Simulation summary

Sc2GaP [Cmcm]; DFT-HSE06; N(E) within ~0.2 eV of E_F: 0.365 states/eV per atom
orthorhombic Ta2WGe2Si4 [C222]; DFT-r2SCAN; cell volume per atom: 14.6 A^3/atom
tetragonal NiCuAs [P4/nmm]; SevenNet-l3i5 (machine-learned potential) (remark: doubtful: it relaxed to a cell whose proportions differ from the given one's by over 8%); formation enthalpy: -0.16 eV/atom
cubic Tl4As3Bi [P-43m]; PET-OMAD-S (machine-learned potential); min. optical phonon freq. at Γ (imag. as negative): 22.97 cm⁻¹
cubic PtCu2Al [F-43m]; DFT (LDA); N(E) within ~0.2 eV of E_F: 0.314 states/eV per atom; average Fermi velocity: 10.27 10⁵ m/s
ZnSbAs2 [Cm]; DFT-PBEsol (remark: doubtful); average Fermi velocity: 7.407 10⁵ m/s
TaRh2Al3 [P4/mmm]; SCAN; N(E) within ~0.4 eV of E_F: 0.322 states/eV per atom
tetragonal CoAl3 [P4/mmm]; DFT-HSE06; theoretical band-gap energy: 0.00 eV
triclinic Ag2NbAsO6 [P-1]; DFT-HSE06; theoretical E_g^dir: 3.516 eV
SrO [P63/mmc]; MACE-MPA-0 (machine-learned potential); cell volume per atom: 17.5 A^3/atom; vs expt.: SrO (Fm-3m): volume = 17.01 Å³/atom (diffraction)
hexagonal TiNbWN3 [P-6]; DFT-PBEsol; N(E) within ~0.2 eV of E_F: 0.069 states/eV per atom; polycrystalline shear modulus in the Voigt-Reuss-Hill approximation: 255.2 GPa; Young's modulus E in the Hill approximation: 615.7 GPa; elastic stiffness c11: 652.3 GPa; elastic stiffness c12: 191.6 GPa; elastic stiffness c13: 151.7 GPa
trigonal Mg2STe [P3m1]; DFT-PBEsol (remark: without LO-TO splitting); top zone-centre optical mode: 361 cm⁻¹
monoclinic antimony sulfochloride [C2/m]; r²SCAN+D3(BJ) (remark: without LO-TO splitting); top zone-centre optical mode: 325 cm⁻¹
cubic BaTaO3 [Pm-3m]; HSE03+SOC; cell volume per atom: 13.6 A^3/atom
orthorhombic Mg2PtAg [Cmmm]; DFT-HSE06; bulk modulus: 95 GPa
cubic CaCu4In [F-43m]; DFT (LDA); N(E) within ~0.2 eV of E_F: 0.483 states/eV per atom